| Crystal | Symmetry | Case | Method | Remark | Calculated energy band gap [eV] | lab value |
|---|---|---|---|---|---|---|
| Ga2PAs | P3m1 | +4.5% shear strain between [11-20] and [1-100] | HSE06@PBE | - | 1.4 | unstrained GaP0.5As0.5 (alloy, F-43m): band gap = 2.05 eV |
| CsInMoWO8 | P3m1 | - | DFT (PBE) | - | 4.2 | - |
| GaVTe4 | P2/m | -1.5% strain applied along the [001] axis | HSE06 hybrid DFT | - | 0.0 | - |
| Cd3ZnSSe3 | Pm | - | PBE0@PBE | - | 2.2 | - |
| Ca2HfZrO6 | Fm-3m | 3 GPa | LAK | - | 4.3 | - |
| zinc-blende CdS | F-43m | - | HSE06@PBE | - | 2.0 | band gap = 2.4 eV (sphalerite) |
| K2HgO2 | I4/mmm | ε_biax = -2% in the (110) plane | HSE06@PBE | - | 3.5 | - |
| damiaoite (PtIn2) | - | - | rSCAN | - | 0.0 | - |
| cubic lanthanum aluminate | Pm-3m | ε_biax = -0.75% in the (001) plane | HSE06@PBE | - | 5.0 | unstrained LaAlO3 (perovskite, R-3c): band gap = 5.6 eV |
| Sn5SSeTe3 | I4mm | +1% biaxial strain in the (110) plane | DFT (PBE) | doubtful: the gap is so narrow that the bands may be crossed or inverted | 0.1 | - |
| Ti2TaNbW4 | P2/m | - | DFT (PBEsol) | - | 0.0 | - |
| Cd2InAlO5 | P63/mmc | - | DFT-LDA | - | 0.2 | - |
| Ga5PSb4 | Imm2 | - | DFT (PBE) | - | 0.0 | - |
| GeS (germanium monosulfide) | R3m | - | HSEsol | - | 0.6 | GeS (Pnma): band gap = 1.6 eV |
| Zr2CoAg | Amm2 | - | DFT (PBE) | - | 0.0 | - |
| MoWO6 | Amm2 | ε_biax = -0.8% in the (001) plane | DFT (PBE) | - | 1.5 | - |
| Ag2GaAlO4 | P-3m1 | - | GW (G0W0@PBE) | - | 2.1 | - |
| Cd2AsBr | P3m1 | - | HSE06 hybrid DFT | - | 0.0 | - |
| Sr3Fe2O5 | Immm | +1% (001) biaxial strain, out-of-plane dimension fixed | DFT-LDA | - | 0.0 | - |
| CdZn3S3Se | R3m | +3% (0001) biaxial strain, out-of-plane dimension fixed | HSE06@PBE | - | 2.2 | - |
| W3MoS8 | P-6m2 | 8 GPa | DFT (PBE) | - | 0.5 | Mo0.25W0.75S2 (alloy, P63/mmc): optical gap = 1.9 eV (1 layer, reflectance contrast at room temperature) |
| Ni3Cu3InBi | Pm | ε_biax = +0.5% in the (001) plane | DFT (PBEsol) | - | 0.0 | - |
| ZrTiWN3 | P3m1 | - | DFT (PBE) | - | 0.0 | - |
| Al2SeS | R3m | - | PBE0 | - | 2.6 | - |